First-principles data

Formula & Symmetry & System & measured & Method & Remark & Result \\
\hline
(100)-oriented orthorhombic CdHgTe2 surface & Pmn21 & film thickness 9.2 Å & - & HSEsol & - & calculated smallest direct gap 1.857 eV \\
(11-20)-oriented h-ScN surface & - & film thickness 5.5 Å & - & DFT-PBEsol & - & ionization potential 3.2 eV \\
rhombohedral BiAsSeTe2 & R3m & 2D sheet, layer count 3 & - & r2SCAN+D4 & doubtful & ionization potential 5.1 eV \\
AgCuGa2O4 & P-6m2 & neutral Ga vacancy, 32-atom cell & - & DFT-PBE & doubtful & net spin moment of the cell 0.000 μB; largest spin moment on one atom 0.000 μB \\
monoclinic SnGeW2O10 & Pm & - & - & DFT-PBE & doubtful: the cell and its end members may not have kept one structure & energy of mixing from SnWO5 and GeWO5 in the Pmc21 structure 28.97 meV/atom \\
orthorhombic GeSi2N4 & Imma & aluminum replacing germanium, substituted fraction x = 1/4 & - & DFT-PBEsol & doubtful & substitution energy -1.4 eV \\
orthorhombic Ni6CuIn5 & Pmm2 & - & - & PET-OMat-S (machine-learned potential) & - & formation energy -0.1 eV per atom \\
(110)-oriented L10 NiCu surface & - & film thickness 10.3 Å & - & PET-OMat-S (machine-learned potential) & - & surface energy 2.0 J/m² \\
orthorhombic In2SeS & Pmn21 & - & - & DFT-PBE & - & mean electron effective mass 0.33 electron masses \\
(0001)-oriented rhombohedral TaMo4 surface & R-3m & film thickness 18.2 Å & - & DFT-PBEsol & - & work function 4.1 eV \\
FeNiB2 & Pmc21 & - & - & DFT-PBE & - & lattice constant a 3.052 Å; lattice constant b 3.936 Å; lattice constant c 5.261 Å; density 7.155 g/cm³; mean distance to the nearest neighbour 1.959 Å; shortest distance between two atoms 1.833 Å \\
hexagonal LiMg7 & P-6m2 & - & - & PBE+D3(BJ) & doubtful: it includes the strain energy of another functional's geometry & formation energy 0.0 eV per atom \\
HfZrS2Te2 & - & 2D sheet & - & HSEsol & - & calculated band gap 0.0 eV \\
Ti2Nb2CN3 & I4/mmm & Pb substituting for Nb, 1 in 8 & - & DFT-PBEsol & - & density of states within about 0.4 eV of the Fermi level 0.415 states/eV per atom \\
Ni2SiO4 & Fd-3m & - & volume = 9.30 Å³/atom (293 K, diffraction) & DFT-PBEsol & - & volume 9 Å³ per atom \\
tetragonal In2GaAs3 & I-4m2 & - & - & DFT-HSE06 & - & calculated band gap 0.6 eV \\
(11-20)-oriented layered LiNbO2 surface & - & film thickness 4.3 Å & - & SevenNet-l3i5 (machine-learned potential) & - & surface energy 1.6 J/m² \\
monoclinic Cd3Br5Cl & Cm & - & - & DFT (LDA) & - & mean electron effective mass 0.25 electron masses \\
(11-20)-oriented trigonal GaAl2PAs2 surface & P3m1 & film thickness 5.9 Å & - & DFT-r2SCAN & doubtful: it includes the strain energy of another functional's geometry & surface energy 0.9 J/m² \\
monoclinic Ga3Te2Se & Cm & arsenic replacing tellurium (site 1 of 4), 25% As doping & - & PBE+D3(BJ) & - & lattice constant a 16.31 Å; lattice constant b 4.003 Å; lattice constant c 9.967 Å; mean distance from the doped site to its 3 nearest neighbours 2.475 Å; change in volume per atom -5.620 % \\
(010)-oriented orthorhombic HfTiGe2 surface & Amm2 & film thickness 3.8 Å & - & DFT-PBEsol & - & surface energy 1.9 J/m² \\
hexagonal InGaSSe & P-6m2 & phosphorus replacing sulfur, substituted fraction x = 1/8 & - & PBEsol+D3(BJ) & doubtful: the moment doesn't fit the electron count, so bands are partly filled on this k-mesh & net spin moment of the cell 0.512 μB; largest spin moment on one atom 0.048 μB \\
(101)-oriented tetragonal PdPb2 surface & I4/mcm & film thickness 8.9 Å & - & DFT-PBEsol & - & density of states within about 0.2 eV of the Fermi level 0.560 states/eV per atom \\
rhombohedral MnGeCl6 & R3 & 2D sheet, layer count 2 & - & DFT (LDA) & - & electron affinity 5.6 eV \\